Simulation summary

1. ordered CdS0.5Se0.5 (#129): LDA cell volume per atom 21 Å³ per atom
2. wurtzite SiGe (P63mc): LDA (remark: without LO-TO splitting) top zone-centre optical mode 409 cm^-1 [expt.: Si0.5Ge0.5 (diamond-type random alloy, Fd-3m): highest zone-centre phonon = 490 cm⁻¹ (film, 300 K, Raman scattering)]
3. TaP (#187): PBE elastic stiffness constant C13 157.3 GPa, elastic stiffness constant C33 420.0 GPa, elastic stiffness constant C44 198.3 GPa
4. W2Mo (P-3m1), +3% biaxial strain in the (0001) plane: PBEsol out-of-plane strain normal to (0001) -2.243 %